Computed values

| Compound | Space group | Case | Method | Remark | Result | expt. |
|---|---|---|---|---|---|---|
| SnGeSi | P1 | Sb substituting for Sn (next to 3 Ge and 1 Si), 1 in 8 | DFT (PBEsol) | - | a 4.173 Å; unit-cell parameter b 7.260 Å; cell length c 10.97 Å; doped-site bond distance d$_{avg}$, averaged over the 4 nearest neighbours 2.688 Å; lattice volume change on a per-atom basis 0.808 % | - |
| SnGe2SiO8 | Cmm2 | - | DFT (r2SCAN) | - | formation energy per atom -2.02 eV/atom | - |
| CsI3 | Pnma | (001) surface, 15.1 Å film | DFT (PBEsol) | - | surface energy per unit area 0.09 J/m² | - |
| hexagonal TaSiC$_{2}$ | P6$_{3}$mc | - | PET-OMat-S (machine-learned potential) | without LO-TO splitting | top zone-centre optical mode 714 1/cm | - |
| tetragonal Mn$_{2}$CdSi | P4/mmm | In-on-Si substitution, doped with 12.5% indium | DFT (PBEsol) | - | density of electronic states g(E) within roughly 0.4 eV on either side of the Fermi level 0.638 states/eV per atom; spin polarization P close to the Fermi level -38.69 %; total spin magnetic moment of the cell 37.12 Bohr magnetons; maximum local spin moment 2.358 Bohr magnetons | - |
| monoclinic YTaO$_{4}$ (yttrium tantalate) | P2$_{1}$ | - | DFT-LDA | - | directional harmonic mean hole mass ⟨1/m$_{h}$*⟩⁻¹ 1.873 m₀ | - |
| hexagonal Cr$_{2}$CO(11$\bar{2}$0) slab | P$\bar{6}$m2 | thickness t = 8.2 Å | AM05 | doubtful | work function 4.28 eV | - |
| orthorhombic GeS$_{2}$ (germanium disulfide) | Fdd2 | - | MACE-MPA-0 (machine-learned potential) | - | atomic volume 29.5 Å^3/atom | volume 24.82 Å³/atom (diffraction) |
| monoclinic Ge$_{2}$BiSbTe$_{5}$ | Cm | - | DFT (PBEsol) | - | atomic volume 30.6 Å^3/atom | - |
| monoclinic gallium(III) sulfide | Cc | Cl-on-S substitution (site 3 of 3), 1/18 substitution | DFT (PBE) | - | ΔE$_{sub}$ 0.59 eV | - |
| monoclinic HfGeSi$_{4}$N$_{8}$ | Pm | - | PW91 | doubtful: it includes the strain energy of another functional's geometry | formation energy per atom -0.84 eV/atom | - |
| gamma-cesium lead bromide(010) slab | - | thickness t = 4.7 Å | HSE06@PBE | - | calculated lowest direct bandgap 4.649 eV | - |
| orthorhombic ordered WGe$_{0.25}$Si$_{1.75}$ | Amm2 | neutral vacancy on the Si sublattice (site 3 of 5), 24 atoms per supercell, pure elements as reference | DFT-LDA | doubtful: it includes the strain energy of another functional's geometry | energy of formation 2.67 eV | - |
| Y3Ag2 | P4/mbm | - | MACE-MPA-0 (machine-learned potential) | - | Voigt–Reuss–Hill shear modulus 8.67 GPa; VRH-averaged elastic modulus E 24.55 GPa; elastic stiffness constant C$_{11}$ 57.46 GPa; elastic stiffness constant C$_{12}$ 55.73 GPa; elastic stiffness constant C$_{13}$ 40.65 GPa; elastic stiffness constant C$_{33}$ 55.55 GPa | - |
| tetragonal TiRuO$_{4}$(110) slab | I4$_{1}$md | thickness t = 6.9 Å | MACE-MPA-0 (machine-learned potential) | - | surface energy per unit area 0.95 J/m² | - |
| hexagonal Pt$_{2}$Si$_{3}$ | P6$_{3}$/mmc | - | DFT (PBE) | - | formation energy per atom -0.52 eV/atom | - |
| Bi4O4TeSe | Cmmm | - | DFT (r2SCAN) | - | atomic volume 19.6 Å^3/atom | - |
| hexagonal cadmium sulfide(11$\bar{2}$0) slab | - | thickness t = 4.1 Å | DFT (PBE) | - | ionisation energy 6.12 eV | CdS (P63mc): ionisation energy 7.26 eV (photoemission) |
| In4AlP3Sb2 | Cm | Si substituting for Sb (next to 3 Al and 1 In), 1 in 6 | PET-OMAD-S (machine-learned potential) | - | ΔE$_{sub}$ 0.99 eV | - |
| zinc-blende Si$_{0.5}$Ge$_{0.5}$ | - | - | PW91 | - | calculated maximum gap around the Fermi energy 0.569 eV; calculated energy separation between the highest filled and lowest empty states 0.569 eV | Si0.5Ge0.5 (alloy, amorphous): optical gap 1.43 eV (film, hydrogenated a-Si,Ge:H, about 50 at.% Ge, magnetron sputtered, Tauc plot) |
| Cu | Fm-3m | (001) surface, 10.9 Å film | DFT (r2SCAN) | - | work function 4.55 eV | work function 4.6 eV (single crystal, (001) face) |
| cubic ordered Si$_{0.25}$Ge$_{0.75}$C | P$\bar{4}$3m | - | DFT (PBEsol) | - | speed of sound (longitudinal, polycrystalline) 8.757 km s⁻¹; isotropic aggregate V$_{S}$ 5.478 km s⁻¹; Debye temperature from elastic wave velocities 796.4 K | - |
| trigonal K$_{2}$PtF$_{6}$ (potassium hexafluoroplatinate(IV)) | P$\bar{3}$ | neutral vacancy on the K sublattice, 27 atoms per supercell, pure elements as reference | WC | doubtful: it includes the strain energy of another functional's geometry | energy of formation 5.79 eV | - |
| monoclinic ordered Ge$_{0.5}$Si$_{2.5}$N$_{4}$ | Pm | neutral vacancy on the N sublattice (site 4 of 8), 28-atom supercell | DFT-LDA | doubtful | total spin magnetic moment of the cell 0.458 Bohr magnetons; maximum local spin moment 0.176 Bohr magnetons | - |
| corundum-type indium sulfide(10$\bar{1}$1) slab | - | thickness t = 8.2 Å | DFT (r2SCAN) | - | ionisation energy 7.06 eV | - |
| Pd (palladium) | - | (111)-oriented surface, thickness t = 20.1 Å | DFT (PBEsol) | - | density of electronic states g(E) within roughly 0.2 eV on either side of the Fermi level 2.175 states/eV per atom | - |
| HfO$_{2}$ (hafnium oxide) | - | (100)-oriented film, roughly 8 angstroms thick | HSE06@PBE | - | calculated VBM–CBM gap 5.89 eV | - |
| monoclinic La$_{2}$Si$_{2}$O$_{7}$ (lanthanum disilicate) | P2$_{1}$/m | Bi-on-Si substitution (site 2 of 2), doped with 12.5% bismuth | DFT (PBEsol) | - | total spin magnetic moment of the cell 1 Bohr magnetons; maximum local spin moment 0.261 Bohr magnetons | - |
| trigonal MnFe$_{2}$Ni$_{9}$ | P$\bar{3}$m1 | - | DFT (PBEsol) | - | calculated VBM–CBM gap 0.00 eV | - |
| rhombohedral TiNbC$_{2}$(10$\bar{1}$0) slab | R$\bar{3}$m | thickness t = 5.4 Å | DFT (PBEsol) | - | density of electronic states g(E) within roughly 0.2 eV on either side of the Fermi level 0.621 states/eV per atom | - |
| orthorhombic Y$_{2}$Ni$_{2}$Al(100) slab | Immm | thickness t = 6.2 Å | AM05 | - | work function 3.02 eV | - |
| VMnCrAlO6 | R3 | - | HSEsol | - | maximum local spin moment 3.951 Bohr magnetons | - |